r²SCAN gives Sc3AsTe2 (space group C2/m) a V/N of 23.8 Å^3/atom.
r²SCAN predicts that BiW2Se4Br3 (space group P312) has a V/N of 28.0 Å^3/atom.
r²SCAN predicts that Sc4AsS4 (space group I4/m) has a V/N of 20.2 Å^3/atom.
HSE06 predicts that Cs2CuSbSe4 (space group Fddd) has a V/N of 37.1 Å^3/atom.
r²SCAN predicts that silicon carbide (SiC) (space group Pnma) has a V/N of 10.4 Å^3/atom. As measured, SiC (24-layer polytype, R3m) has a volume of 10.37 Å³/atom (diffraction).
r²SCAN predicts that BaSc4Os2SnGe (space group P4/nmm) has a V/N of 22.4 Å^3/atom.
r²SCAN gives Ca3CdF8 (space group Pm-3m) a V/N of 13.3 Å^3/atom.
r²SCAN predicts that Fe2Sb (space group P4/nmm) has a V/N of 16.3 Å^3/atom.
r²SCAN gives KCu4S3 (space group P4/mmm) a V/N of 17.3 Å^3/atom.
r²SCAN predicts that Ti2V8Cd2Al4C5 (space group P-3m1) has a V/N of 12.8 Å^3/atom.
r²SCAN gives Ta4Co3Au2 (space group I4/mmm) a V/N of 15.5 Å^3/atom.
r²SCANh predicts that Ag31(TeI)(SO4)8Te7 (space group P1) has a V/N of 17.1 Å^3/atom.
r²SCAN gives MgNi4In (space group F-43m) a V/N of 13.1 Å^3/atom.
r²SCAN gives Sc2Tc (space group I4/mmm) a V/N of 20.1 Å^3/atom.
r²SCAN gives PbHfO3 (space group R-3) a V/N of 17.4 Å^3/atom. Experimentally, PbHfO3 (Pbam) has a volume of 13.97 Å³/atom (diffraction).
r²SCAN gives BaScIr (space group P4/nmm) a V/N of 30.1 Å^3/atom.
r²SCAN+rVV10 gives La (space group P4/mmm) a V/N of 37.2 Å^3/atom. Experiment gives La (Fm-3m) a volume of 37.30 Å³/atom (diffraction).
r²SCAN gives Ba2LaN2 (space group R-3m) a V/N of 27.7 Å^3/atom.
r²SCAN gives HfTa2N (space group P4/nmm) a V/N of 15.1 Å^3/atom.
r²SCAN0 predicts that B2 magnesium oxide has a V/N of 8.8 Å^3/atom. In the lab, MgO (Fm-3m) shows a volume of 9.34 Å³/atom (diffraction).
HSE06 gives AgAlGeS4 (space group Pc) a V/N of 22.8 Å^3/atom.
r²SCAN+rVV10 predicts that TiVO4 (space group Pmm2) has a V/N of 10.9 Å^3/atom.
r²SCAN gives Ta5In2C4 (space group P-3m1) (non-spin-polarized) a V/N of 13.9 Å^3/atom.
r²SCAN+rVV10 gives Nb2PdSe6 (space group P21/c) a V/N of 22.9 Å^3/atom.